Ir2SnGe (P-3m1), 4/4 SL by r²SCAN → reflectance R at λ = 589 nm 61.35 %, n(589 nm) 2.166, optical extinction coefficient at a wavelength of 589 nm 3.520, n(193 nm) 1.878, optical extinction coefficient at a wavelength of 193 nm 2.585
Cr4In (I4/m) by AM05 (remark: not the ground state; doubtful) → reflectance R at λ = 589 nm 66.30 %, n(589 nm) 4.707, optical extinction coefficient at a wavelength of 589 nm 4.827, n(193 nm) 1.488, optical extinction coefficient at a wavelength of 193 nm 2.400
NbCoSi (F-43m) by HSE06 → V/N 14 Å³/atom
VW3 (Immm) by SevenNet-0 (machine-learned potential) → V/N 16 Å³/atom
YLuAg2Te4 (P-3m1), 2/2 SL by PET-OMat-S (machine-learned potential) → V/N 29 Å³/atom
In2SeS, ultrathin sheet, 2L, parallel, top-layer S over bottom-layer In by LDA (remark: doubtful) → electron affinity χ 4.6 eV
MnPtNi6 (P4/mmm), 1/1 SL by r²SCAN (remark: doubtful) → bulk modulus K 203 GPa
alpha-MnSe (Fm-3m) by r²SCAN (remark: not the ground state) → theoretical density 5.437 g/cm^3, mean nearest-neighbour (NN) spacing 2.735 Å, a 5.469 Å, mean separation ⟨d⟩ between manganese and its 6 closest neighbors 2.735 Å; vs measured: density 5.45 g/cm³ (cubic, 298 K), a = 5.448 Å (NaCl type)
Ni5CuSb2 (R-3m) by r2SCAN-L (remark: doubtful: it includes the strain energy of another functional's geometry) → ΔE_f -0.1 eV/atom
Mn2PtNi3 (P4/mmm) by OFR2 → density of electronic states g(E) within roughly 0.4 eV on either side of the Fermi level 1.082 states/eV per atom, degree of spin polarisation around E_F 13.38 %, largest local magnetic moment (spin contribution) 3.360 μ_B
hexagonal tantalum diboride by PET-OMAD-S (machine-learned potential) → elastic modulus C44 222.2 GPa, isotropic Poisson ratio (VRH) 0.223, aggregate compressional wave velocity V_P 6.414 km s⁻¹, transverse sound velocity v_t of the polycrystalline aggregate 3.829 km s⁻¹, Debye temperature from elastic constants 605.8 K; vs measured: Debye temperature 452 K (calorimetric, low-temperature heat capacity)
Ir2In3 (P-3m1) by GGA-PBEsol → bulk modulus K 151 GPa
TaNbWAl (P4mm), 1 + 1 superlattice by PET-MAD-S 1.6 (machine-learned potential) → ΔE_f -0.1 eV/atom
Pd4TeS (P-6m2), 1/1 SL by LDA → density of electronic states g(E) within roughly 0.4 eV on either side of the Fermi level 0.542 states/eV per atom
CuInSeS (Pmm2), 1 + 1 superlattice by PBEsol+D3(BJ) → V/N 22 Å³/atom
Mo2NiPt (Pmm2), 3/3 SL by HSE06 → density of electronic states g(E) within roughly 0.4 eV on either side of the Fermi level 0.527 states/eV per atom
In4SeS (R3m), 1/1 SL by PET-MAD-S 1.6 (machine-learned potential) → bulk modulus K 25 GPa
CdI2-type SiS2 (P-3m1) by r2SCAN+D3(BJ) → V/N 18 Å³/atom; vs measured: SiS2 (I-42d): volume 21.34 Å³/atom (diffraction)
Au3GaTe2Se2 (Fmm2), 1 + 1 superlattice by r²SCAN → mean separation ⟨d⟩ between selenium and its 4 closest neighbors 2.550 Å
InGaAl2Sb2As2 (P222), 2/2 SL by OFR2 → calculated energy gap 0.0 eV
RuPSe (P2_1/c) by SevenNet-l3i5 (machine-learned potential) → ΔE_f -0.5 eV/atom
AgAuCu2Co2Sn2 (Pmmm), 1/1 SL by SevenNet-0 (machine-learned potential) → ΔE_f 0.1 eV/atom
Ni2Pd2Au (Pmmn), 2/2 SL by HSE06 → density of electronic states g(E) within roughly 0.4 eV on either side of the Fermi level 0.325 states/eV per atom, degree of spin polarisation around E_F -35.50 %, largest local magnetic moment (spin contribution) 1.012 μ_B
GeS2 (germanium disulfide) (P4_2/nmc) by HSE06+D3(BJ) → calculated energy gap 2.4 eV; vs measured: GeS2 (amorphous): optical gap 3.15 eV